TaGaSeCl4 (space group C2) | DD-PBE0 | computed direct band gap: 3.150 eV
ZrTi2PdO (space group I4/mcm) | DFT-PBEsol | atomic volume: 14.3 Å3/atom
2H delafossite silver aluminate, +2% uniaxial strain parallel to [0001] | MS-PBEl | computed energy gap: 1.39 eV [experimental value: unstrained AgAlO2 (Pna21): band gap = 2.95 eV (powder)]
Ga5AlP4Sb2 (space group Pmm2) | r2SCAN+D3(BJ) | computed direct band gap: 0.743 eV
Al2CS (space group P-4m2) | DFT (LDA) (remark: doubtful: it includes the strain energy of another functional's geometry) | heat of formation: -0.61 eV atom⁻¹
InB3P2Sb2 (space group P3m1) | DFT-HSE06 | computed energy gap: 0.00 eV
Pb2HgSnSe4 (space group R-3m) | DFT-r2SCAN | heat of formation: -0.46 eV atom⁻¹
ilmenite-type LiNbO3 (space group R-3), +1% biaxial strain in the (11-20) plane | DFT-HSE06 | atomic volume: 11.3 Å3/atom [experimental value: unstrained LiNbO3 (R-3): volume = 11.26 Å³/atom (diffraction)]
AgLi2PS4 (space group I-42m) | AM05+SOC | computed energy gap: 2.10 eV
Sr3La3P3TeSe2 (space group Cm) | DFT-r2SCAN | ρ: 4.791 g/cm³ | average nearest-neighbor distance ⟨dNN⟩: 3.029 Å | lattice parameter a: 7.629 Å | lattice parameter b: 13.21 Å | lattice constant c: 7.709 Å | lattice parameter β (conventional cell): 109.3 deg
W3Fe (space group Cmmm) | r2SCAN+rVV10 | atomic volume: 14.8 Å3/atom
RbSr2O6I (space group R-3) | DFT-PBEsol | heat of formation: -1.82 eV atom⁻¹